First-principles data

* ordered InAs0.5Sb0.5 in #156: PBEsol volume 31.4 Å³ per atom
* ordered Cd0.5Zn0.5S0.5Se0.5 in #156, (0001) biaxial strain, ε = -1.2%: PBE+D3(BJ) elastic strain energy 2.330 meV atom⁻¹, mean in-plane stress σ∥ (positive = tensile) -1.304 GPa
* Ti2LaCsS6 in #187, with the lattice vectors of CsLaTi2Se6: PBEsol mean nearest-neighbour (NN) spacing 2.635 angstrom, average S-site bond length (2 nearest neighbors) 2.436 angstrom
* BiTiBaNaO6 in #216, under uniaxial strain of +2% in the [001] direction: PBE elastic strain energy 3.463 meV atom⁻¹, uniaxial stress (+ tensile, − compressive) 4.103 GPa
* Co2PCl in #115: PW91 density of states N(E) averaged over approximately EF ± 0.2 eV 1.186 states/eV per atom, average band velocity magnitude at EF 1.606 10⁵ m/s, DOS spin polarization near EF -54.99 %, largest local spin magnetic moment μ_spin 0.688 Bohr magnetons
* Hf2ScKO6 in #38: mBJ (remark: doubtful) me* 3.06 m₀
* ordered CdTe0.75Se0.25 in #221: PBE density of states N(E) averaged over approximately EF ± 0.2 eV 0.392 states/eV per atom
* zinc germanium dinitride in #14: HSE06@PBE calculated minimum direct band gap 3.010 eV; vs experimental value: ZnGeN2 (Pna21): band gap 3.2 eV
* cubic cadmium(II) sulfide in #216, at 6 gigapascals: PBE volume 24.2 Å³ per atom; vs experimental value: CdS (F-43m) at ambient pressure: volume 24.81 Å³/atom (diffraction)
* ordered Sn0.5Ge0.5N in #46, (010) biaxial strain, ε = +1.5%: PET-OMat-S (machine-learned potential) volume 14.7 Å³ per atom
* tetragonal PbTiO3 in P4mm: r2SCANh calculated minimum direct band gap 3.925 eV
* SnNiAg2 in #129, -4.5% biaxial strain in (001), no Poisson relaxation: PET-OMAD-S (machine-learned potential) elastic strain energy 55.49 meV atom⁻¹, mean in-plane stress σ∥ (positive = tensile) -13.94 GPa